Crystal	Symmetry	Case	experimental value	Functional	Remark	Result
rhodium vanadate (RhVO4)	Cmcm	-	-	HSE06	-	calculated band gap 2.13 eV
Hf5Sn3N	P63/mcm	-	-	PBEsol	-	volume 18.7 Å³/atom
Si4H	P2/m	-	-	PBE	-	density 1.75 g/cm³; energy above competing phases 43 meV/atom; cohesive energy 4.06 eV/atom
CoScI4F	P-42c	-	-	r2SCAN+U	-	density 4.07 g/cm³; energy above competing phases 32 meV/atom
Ni4B3	Pnma	-	formation enthalpy = -179.1 kJ/mol (orthorhombic, 298 K)	r2SCAN	-	energy of formation -0.28 eV/atom
Li2SnV3O8	Cc	-	-	r2SCAN+U	the magnetic order is undecided	largest atomic moment 1.42 μB; magnetisation 0.40 T; lead of parallel spins over the best other order 0.0 meV per magnetic atom
A-type cerium(III) oxide	-	-	-	r2SCAN	-	net moment 0.00 μB/atom
perovskite calcium ruthenium trioxide	-	-	-	r2SCAN	-	net moment 0.40 μB/atom
copper(II) tetrachloroaluminate (CuAl2Cl8)	P21/c	-	-	r2SCAN+rVV10	the magnetic order is undecided	largest atomic moment 0.58 μB; magnetisation 0.04 T
MoRe5B2	Cm	spin-unpolarized	-	r2SCAN	-	density 17.53 g/cm³; cohesive energy 7.20 eV/atom; states at Fermi level 0.529 per eV per atom
La2ZnO4	I4/mmm	-	-	HSE06	-	volume 14.6 Å³/atom
NaCl-type thorium monophosphide	-	-	formation enthalpy = -83.2 kcal/mol (single crystal, 298 K)	r2SCAN	-	energy of formation -1.74 eV/atom
NaCuO	P4/mmm	-	-	HSE06	-	calculated band gap 2.02 eV
La2NiVO6	P-1	-	-	r2SCAN+U	-	largest atomic moment 1.68 μB; magnetisation 0.00 T
LaTiOsO6	P312	-	-	r2SCAN	-	energy of formation -2.64 eV/atom
MgF2·4H2O	P21/c	-	-	r2SCAN+D3	-	net moment 0.00 μB/atom
jadeite-type NaAlGe2O6	C2/c	-	-	r2SCAN	-	density 4.37 g/cm³; cohesive energy 5.20 eV/atom
BaCd2P2	P63/mmc	-	BaCd2P2 (P-3m1): band gap = 1.51 eV (extrapolated with Varshni's formula, for 0 K, by photoluminescence)	HSE06	-	calculated band gap 1.10 eV
silver fluoride (AgF)	R-3m	-	AgF (Fm-3m): cohesive energy = 571 kJ/mol (heats of formation); AgF (rock salt (B1), Fm-3m): density = 7.076 g/cm³	r2SCAN	-	density 7.34 g/cm³; cohesive energy 3.02 eV/atom; states at Fermi level 0.034 per eV per atom
Na2GeB3	R-3m	temperature: 300, doping: 20	-	a constant relaxation time in r2SCAN with spin-orbit coupling	-	Seebeck coefficient with 10²⁰ electrons per cm³ at 300 K from the bands alone -159 μV/K; Seebeck coefficient with 10²⁰ holes per cm³ at 300 K from the bands alone 241 μV/K
cubic perovskite LiEuH3	-	-	-	HSE06	-	calculated least direct gap 1.72 eV; density 5.09 g/cm³
manganese diselenide (MnSe2)	Pnnm	double counting: following, kelvin: 600	-	PBEsol+DMFT at 600 K, paramagnetic	-	gap of the paramagnet by DMFT 0.9 eV; paramagnet's largest lasting local moment along one axis by DMFT 4.7 μB; largest instantaneous local moment along one axis by DMFT 4.76 μB
K2MnBr6	I4/m	-	-	r2SCAN	-	calculated least direct gap 0.83 eV
SrCu2Pb2	P4/nmm	-	-	r2SCAN	-	energy of formation -0.21 eV/atom